First-principles data

Crystal, Space group, Functional, Remark, Mean atomic volume [Å³ per atom], expt.
rhombohedral CdZnTe2, "R3m, rhombohedral", PET-OMat-S (machine-learned potential), -, 32.9, -
monoclinic Mo6C5, "C2/m, monoclinic", MACE-MPA-0 (machine-learned potential), -, 11.4, -
In4Ga2P3SbAs2, Cm, MACE-MPA-0 (machine-learned potential), -, 26.9, -
tetragonal Cd2ZnTe3, "I-4m2, tetragonal", PET-MAD-S 1.6 (machine-learned potential), -, 32.8, -
PdPb2, I4/mcm, PBE, -, 24.2, volume 22.95 Å³/atom (diffraction)
antifluorite Li2S, Fm-3m, r²SCAN, -, 15.3, volume 15.62 Å³/atom (diffraction)
LiC, Immm, r²SCAN, -, 11.6, volume 11.99 Å³/atom (diffraction)
monoclinic Sc3HfZr2FeTe2, "Pm, monoclinic", PBE, doubtful, 21.4, -
rhombohedral CdFeCoSb2P6O24, "R3, rhombohedral", PET-OMat-S (machine-learned potential), -, 13.1, -
orthorhombic Ta2Mo, "Fmmm, orthorhombic", PET-MAD-S 1.6 (machine-learned potential), -, 17.2, -
In2AlSb3, I-4m2, PBEsol, -, 32.6, -
FeB-type TiSi, -, LDA, -, 14.2, -
tetragonal HfNbCN, "P4/mmm, tetragonal", r²SCAN, -, 11.5, -
monoclinic Hf2ZrSnS8, "C2/m, monoclinic", PET-MAD-S 1.6 (machine-learned potential), -, 23.5, -
Al2NP, P3m1, r²SCAN, -, 14.9, -
rhombohedral Ta3CN2, "R32, rhombohedral", r²SCAN, -, 11.0, -
orthorhombic MgCdZnO3, "Cmc2_1, orthorhombic", SevenNet-l3i5 (machine-learned potential), -, 13.7, -
hexagonal Ca3Ag3AsP2, "P-62m, hexagonal", r²SCAN+D3(BJ), -, 19.9, -
hexagonal NaLi5, "P-62m, hexagonal", r²SCAN, -, 23.9, -
rhombohedral ZnGeHf2O6, "R3, rhombohedral", MACE-MPA-0 (machine-learned potential), -, 12.9, -
rammelsbergite (NiAs2), Pnnm, PBE, -, 16.9, volume 16.29 Å³/atom (diffraction)
triclinic AlGa7C2O8, "P1, triclinic", MACE-MPA-0 (machine-learned potential), -, 13.9, -
trigonal Hg3STe2, "P3m1, trigonal", PBEsol, -, 31.6, -
monoclinic HfS3, "P2_1/m, monoclinic", PBE+D3(BJ), -, 19.9, -